Compound, Symmetry, System, experimental value, Theory, Remark, Result
K₂Sr₃La₂O₇, "Immm, no. 71", uniaxially strained by -1.2% along [100], -, PET-OMAD-S (machine-learned potential), -, energy relative to the unstrained structure 1.631 meV/atom; axial stress under uniaxial loading (tensile positive) -2.438 GPa
wurtzite ZnTe, -, -, ZnTe (F-43m): highest zone-centre phonon = 176.8 cm⁻¹ (inelastic neutron scattering at room temperature), PBE, without LO-TO splitting, highest-frequency Γ mode without LO–TO splitting 171 cm-1
InBAl₂As₄, "Pm, no. 6", -, -, PBE0@PBE, -, calculated direct band gap 1.848 eV
CdBe₄S₄Te, "R3m, no. 160", -, -, MACE-MPA-0 (machine-learned potential), -, c44 27.14 GPa
ordered Ga₀.₅Al₀.₅N, "P4/mmm, no. 123", -, -, HSEsol, -, calculated direct band gap 3.573 eV
CrNbS4, Cmmm, -, -, PBEsol, -, crystal density 4.130 g/cm^3; avg. NN distance rNN 2.327 Å; lattice parameter a 8.025 Å; lattice constant b 8.151 Å; c lattice constant 3.358 Å; average of the 3 shortest interatomic distances from the S site 2.366 Å
Ca₄ZnO₅, "I4/mmm, no. 139", -, -, MACE-MPA-0 (machine-learned potential), -, bulk elastic modulus 111 GPa
Li₅SbO₅, "C2/m, no. 12", uniaxially strained by -3% along [001], -, PBE, -, electron effective mass m* 0.53 m_0
Au₂Cl₃, "R3̄c, no. 167", -, -, PBE+D3, doubtful: it includes the strain energy of another functional's geometry, formation energy -0.01 eV atom⁻¹
AlInGa2P3As, Ima2, -, -, GFN1-xTB (tight binding), -, mean atomic volume 23.0 Å^3/atom
delafossite InAgO₂, -, -, volume = 14.63 Å³/atom (diffraction), MS2, -, mean atomic volume 14.7 Å^3/atom
ordered GaP₀.₂₅As₀.₅Sb₀.₂₅, "P1, no. 1", P1 atomic arrangement with 80% mixed pairs, -, GFN1-xTB (tight binding), -, mean atomic volume 24.8 Å^3/atom
W4S3O5, -, sheet, -, PBE0@PBE, -, calculated direct band gap 3.265 eV
ordered Sc₀.₅In₀.₅N, "R3̄m, no. 166", external pressure of 4 GPa, -, MACE-MPA-0 (machine-learned potential), -, mean atomic volume 11.9 Å^3/atom
SiC₇, "P4̄3m, no. 215", ε_biax = +0.8% in the (001) plane, -, PET-OMat-S (machine-learned potential), -, energy relative to the unstrained structure 2.006 meV/atom; average in-plane stress (tensile positive) 5.852 GPa
Al₃BN₄, "Cmc2₁, no. 36", -, -, PBE, -, formation energy -1.13 eV atom⁻¹
CaMgAsBr, "Pmm2, no. 25", -, -, PBEsol, -, mean atomic volume 31.6 Å^3/atom
Ba₂Hf₂O₅S, "Pmmm, no. 47", -, -, MACE-MPA-0 (machine-learned potential), -, mean atomic volume 16.7 Å^3/atom
Ca₄GeN₄, "P2₁/c, no. 14", ε_biax = -3% in the (010) plane, -, r2SCAN, -, mean atomic volume 14.7 Å^3/atom
HfVC, "P3m1, no. 156", -, -, PBEsol, doubtful: it includes the strain energy of another functional's geometry, formation energy -0.47 eV atom⁻¹
Sc₂InN₃, "P3̄m1, no. 164", -, -, CHGNet 0.3.0 (machine-learned potential), -, mean atomic volume 12.0 Å^3/atom
ordered In₀.₅Ga₀.₅Se, -, "two-dimensional crystal, in-plane uniaxial ε = +1.6%, ⊥ shortest lattice translation", -, LDA, doubtful, CBM depth below vacuum 4.90 eV
Ti3Co2Ni2Si5, Pmm2, "+3% biaxial strain in the (001) plane, other dimensions held", -, PBEsol, -, "near-Fermi-level density of states (DOS, window half-width ≈ 0.4 eV) 0.453 states/eV per atom"
Pb2FeNbO6, Fm-3m, -, "PbFe0.5Nb0.5O3 (alloy, rhombohedral perovskite, R3): ordered moment = 0.8 μB (polycrystal, for Fe, 77 K, neutron diffraction)", r2SCAN, -, highest spin magnetic moment among all atomic sites 4.130 μ_B